DFT results

| formula | space group | case | expt. | theory | bulk elastic modulus [GPa] |
|---|---|---|---|---|---|
| Ti2PbCBi2 | No. 194 | - | - | r2SCAN | 81 |
| SbAsO4 | No. 11 | - | - | r²SCAN+rVV10 | 38 |
| TiGdSi | No. 129 | - | - | PBE | 83 |
| ReW2N3 | No. 123 | - | - | r2SCAN | 382 |
| Hf2VMo3 | R-3m | - | - | PBE | 187 |
| AuCu3-type lanthanum tristannide | - | - | bulk modulus = 51.5 GPa (295 K, from elastic constants of the neutron phonon dispersion) | r2SCAN | 59 |
| C3Sb | P-3m1 | - | - | r²SCAN+rVV10 | 74 |
| ReCoO4 | No. 65 | - | - | r²SCAN+U | 180 |
| tin(IV) fluoride | No. 141 | - | - | r²SCAN+rVV10 | 90 |
| Li2FeAlO4 | P2/m | - | - | r²SCAN+U | 143 |
| Ni2Cu3Zn2 | R-3m | - | - | r2SCAN | 166 |
| scheelite-type lithium scandium tetrafluoride | - | - | - | r2SCAN | 101 |
| Pb2Gd2La4C | No. 139 | - | - | r²SCAN+rVV10 | 50 |
| CrMnGeO6 | No. 30 | - | - | r²SCAN+U | 248 |
| NiCr3 | No. 123 | - | - | r2SCAN | 128 |
| RhYSi | No. 62 | - | - | r2SCAN | 131 |
| C15 Co2Ta | - | - | - | PBE | 247 |
| Y2RuPd3Si4 | P-4m2 | - | - | r2SCAN | 152 |
| Hg2LiCsBr6 | No. 140 | - | - | r²SCAN+rVV10 | 9 |
| cubic Laves phase Co2Y | No. 227 | non-spin-polarized | - | r2SCAN | 145 |
| PtGeSe | Pca21 | - | - | r2SCAN | 134 |
| Bi2Au3NaRb2 | No. 160 | - | - | r²SCAN+rVV10 | 24 |
| IrW | No. 123 | - | - | r2SCAN | 363 |
| full-Heusler BiAuSr2 | - | non-spin-polarized | - | r²SCAN+rVV10 | 41 |